Calculated properties

## kesterite-type SnZnCu$_2$S$_4$
GLLB-SC results
calculated minimum direct band gap: 1.169 eV

## TiHfSrBaO$_6$ [P4/nmm, #129]
r²SCAN0 results
calculated minimum direct band gap: 4.396 eV

## Rh2O3 [R-3c]
DFT (PBEsol) results
calculated minimum direct band gap: 0.813 eV
experiment: Rh2O3 (III, Pbca): band gap = 1.2 eV

## B1 CdS
PBEsol+D3(BJ) results
calculated minimum direct band gap: 1.451 eV
experiment: CdS (hexagonal, P63mc): band gap = 2.42 eV

## AlGa$_2$Sb$_3$ [P3m1, #156]
DFT (PBE) results
remark: doubtful: the gap is so narrow that the bands may be crossed or inverted
calculated minimum direct band gap: 0.067 eV

## SnGe$_2$Si$_3$N$_8$ [Pm, #6], pressurized to 10 GPa
HSE06@PBE results
calculated minimum direct band gap: 4.197 eV

## ZnCd$_2$MgTe$_4$ [P3m1, #156]
PBE0 results
calculated minimum direct band gap: 2.543 eV

## Sn$_2$Ge$_2$SSe$_3$ [Pm, #6], +1.5% isotropic strain within the (001) plane
DFT (r2SCAN) results
calculated minimum direct band gap: 1.407 eV

## InCaRbP$_2$ [P$\bar{4}$m2, #115], +2.4% biaxial (001) strain at constant perpendicular cell length
GW (G0W0 from PBE) results
calculated minimum direct band gap: 1.493 eV

## Pb$_2$GeSiO$_8$ [P3, #143]
HSE06@PBE results
calculated minimum direct band gap: 3.007 eV

## Zn$_2$Cd$_3$MgS$_6$ [P3m1, #156], -1% isotropic strain within the (0001) plane
DFT (PBE) results
calculated minimum direct band gap: 1.439 eV

## Rb$_2$SiF$_6$ [Fm$\bar{3}$m, #225], -1% [111] uniaxial strain
HSE06@PBE results
calculated minimum direct band gap: 9.595 eV

## Ge$_2$Si [P3m1, #156], +2% [11$\bar{2}$0] uniaxial strain
PBE0 results
calculated minimum direct band gap: 1.267 eV

## PbSi$_2$C$_3$ [I$\bar{4}$m2, #119]
PBE0@PBE results
calculated minimum direct band gap: 2.590 eV

## AlInO$_3$ [Cm, #8], [001] axis strained by -2.25%, remaining dimensions unchanged
DFT (r2SCAN) results
calculated minimum direct band gap: 2.493 eV

## HgMgSeTe [Pmm2], on the lattice of HgCdSeTe
DFT (PBE) results
calculated minimum direct band gap: 0.363 eV

## Ge2SeTe [R-3m]
HSE06@PBE results
calculated minimum direct band gap: 0.437 eV

## α-quartz SiO$_2$ [P3$_2$21, #154], -2% [0001] uniaxial strain
HSE06@PBE results
calculated minimum direct band gap: 8.008 eV
experiment: unstrained SiO2 (P42/mnm): optical gap = 8.75 eV (single crystal, 290 K, optical absorption threshold)

## Ga$_3$InB$_4$O$_{12}$ [R32, #155], -0.8% isotropic strain within the (0001) plane
HSE06@PBE results
calculated minimum direct band gap: 4.424 eV

## ordered AlP$_{0.5}$As$_{0.5}$ [P$\bar{4}$m2, #115], lattice fixed to that of Ga$_2$PAs
HSE06@PBE results
calculated minimum direct band gap: 2.082 eV

## InCdAlO$_4$ [R3m, #160], pressurized to 7.5 GPa
WC results
calculated minimum direct band gap: 1.183 eV

## CuSbF$_2$Cl$_2$ [Pmn2$_1$, #31]
PBEsol0 results
calculated minimum direct band gap: 2.997 eV

## SnO$_2$ [P4$_2$/nmc, #137]
WC results
calculated minimum direct band gap: 1.137 eV
experiment: SnO2 (P42/mnm): band gap = 3.6 eV (300 K, optical)

## ScGaO3 [R32], -2.4% biaxial strain in the (0001) plane
B3LYP+D3(BJ) results
calculated minimum direct band gap: 6.170 eV

## rock salt PbTe [Fm$\bar{3}$m, #225], -1.2% [001] uniaxial strain
PBE0@PBE results
calculated minimum direct band gap: 1.533 eV
experiment: unstrained PbTe (rocksalt, Fm-3m): smallest direct gap = 0.32 eV (300 K, direct)

## In$_4$Te$_2$SeS, free-standing 2D crystal, uniaxial strain of +0.75% parallel to the shortest primitive vector
DFT (PBEsol) results
calculated minimum direct band gap: 0.939 eV

## AlTaO4 [C2/m]
HSE06@PBE results
calculated minimum direct band gap: 6.267 eV

## Si$_3$Ge$_2$Sn [P3m1, #156], +0.5% [0001] uniaxial strain
r²SCAN+rVV10 results
remark: doubtful: the gap is so narrow that the bands may be crossed or inverted
calculated minimum direct band gap: 0.075 eV

## AlGa$_2$N$_3$ [P3m1, #156], -1% isotropic strain within the (0001) plane
HSE06@PBE results
calculated minimum direct band gap: 3.742 eV
experiment: AlGa2N3 (alloy, P63mc): band gap = 4.09 eV (film, photoluminescence peak)

## HfSiC$_2$ [R3m, #160], [1$\bar{1}$00] axis strained by +1.5%, remaining dimensions unchanged
HSE06@PBE results
calculated minimum direct band gap: 2.135 eV

## MgLu2O4 [I4/mmm], at 1.5 GPa
HSE06@PBE results
calculated minimum direct band gap: 5.451 eV

## Mg7ZnO8 [P2/m], at 3 GPa
PBE0@PBE results
calculated minimum direct band gap: 6.368 eV